Calculated properties

CrS (space group P63/mmc, hexagonal), -1.2% biaxial strain in the (0001) plane
functional: MACE-MPA-0 (machine-learned potential)
remark: doubtful: it relaxed to a cell whose proportions differ from the given one's by over 8%
strain energy per atom: 2.520 meV/atom
average of the two in-plane principal stresses (tension taken as positive): -2.361 GPa

Ni3Fe (space group I4/mmm, tetragonal)
functional: RPA@PBEsol
remark: doubtful: it includes the strain energy of another functional's geometry
formation energy per atom: -0.10 eV atom⁻¹

Cs2NaMnH6 (space group P-3m1, trigonal), +1.5% biaxial strain in the (0001) plane
functional: PBEsol
maximum atom-resolved spin moment: 2.074 μ_B
strain energy per atom: 0.614 meV/atom
average of the two in-plane principal stresses (tension taken as positive): 0.484 GPa

MnFePtNi (space group Pmmm, orthorhombic)
functional: PBEsol
total magnetic moment per atom: 0.00 Bohr magnetons per atom

MgMnCu4Cd2 (space group P4/mmm, tetragonal)
functional: AM05
total magnetic moment per atom: 0.00 Bohr magnetons per atom

CmSi2 (space group I41/amd, tetragonal)
functional: PBEsol
mean atomic volume: 18.4 A^3/atom

C18H10Cl2 (space group P-1, triclinic), at 1 GPa
functional: r²SCAN+D3(BJ)-ATM
hole conductivity effective mass (directional harmonic mean): 2.678 m_0

Rb2MnFeC6N6 (space group Fm-3m), -0.5% uniaxial strain along [111]
functional: AM05
total magnetic moment per atom: 0.06 Bohr magnetons per atom

Cd5Hg2STe6 (space group Cm, monoclinic), +1.2% biaxial strain in the (001) plane
functional: HSE06
mean atomic volume: 34.1 A^3/atom

ScIn2SiS2 (space group C2/c), at 1 GPa
functional: r2SCAN
D(E) averaged from about 0.4 eV below to about 0.4 eV above E_F: 0.248 states/eV per atom

Sr3ZnSb2O9 (space group P-3m1, trigonal)
functional: PET-OMat-S (machine-learned potential)
C44: 40.77 GPa
VRH Poisson's ratio: 0.319
longitudinal sound velocity v_l (polycrystalline): 5.837 km s⁻¹
transverse sound velocity v_t of the polycrystalline aggregate: 3.011 km s⁻¹
Debye temperature (elastic): 423.2 K

AgNa2Cl3 (space group P-3m1, trigonal)
functional: PBEsol
mean atomic volume: 21.3 A^3/atom

In3Ga4BSb8 (space group P3m1), +1.2% uniaxial strain along [11-20]
functional: PET-MAD-S 1.6 (machine-learned potential)
mean atomic volume: 29.9 A^3/atom

SnGe3O4 (space group R-3m)
functional: PBEsol
mean atomic volume: 14.5 A^3/atom

BTe (space group Fmm2), +2.25% shear strain between [010] and [100]
functional: GLLB-SC
calculated minimum vertical band gap: 2.997 eV

C8H14O4 (space group P1, triclinic), at 1 GPa
functional: HSE06+D3(BJ)
calculated minimum vertical band gap: 6.902 eV
hole conductivity effective mass (directional harmonic mean): 2.686 m_0

Cl (space group I4/mmm, tetragonal)
functional: vdW-DF2
mean atomic volume: 25.3 A^3/atom
experiment: Cl (Cmce): volume = 29.12 Å³/atom (160 K, diffraction)

beta-Be3N2, +1.5% biaxial strain in the (0001) plane
functional: PBEsol+D3(BJ)
calculated E_gap: 4.34 eV
experiment: Be3N2 (Ia-3): band gap = 3.8 eV (film, ellipsometry)

Y3Si2C2 (space group I4/mmm, tetragonal)
functional: HISS
mean atomic volume: 17.8 A^3/atom

ordered Cd0.2Hg0.4Zn0.4Se (space group R3m, rhombohedral)
functional: PBEsol
G_VRH: 17.82 GPa
polycrystalline Young's modulus (Hill): 48.24 GPa
C11: 76.42 GPa
C12: 42.91 GPa
C13: 39.53 GPa
C33: 100.5 GPa

rhombohedral AgBiSe2
functional: PBEsol
mean atomic volume: 23.8 A^3/atom
experiment: volume = 24.77 Å³/atom (diffraction)

C4F12O5Sb2 (space group C2/c), at 3 GPa
functional: vdW-DF3-opt1
calculated minimum vertical band gap: 3.796 eV

Mn5Pd (space group P-62m, hexagonal)
functional: vdW-DF-cx
remark: doubtful: it includes the strain energy of another functional's geometry
formation energy per atom: 0.05 eV atom⁻¹

CoFe7 (space group Fm-3m)
functional: MEAM (force field)
bulk modulus B_0: 187 GPa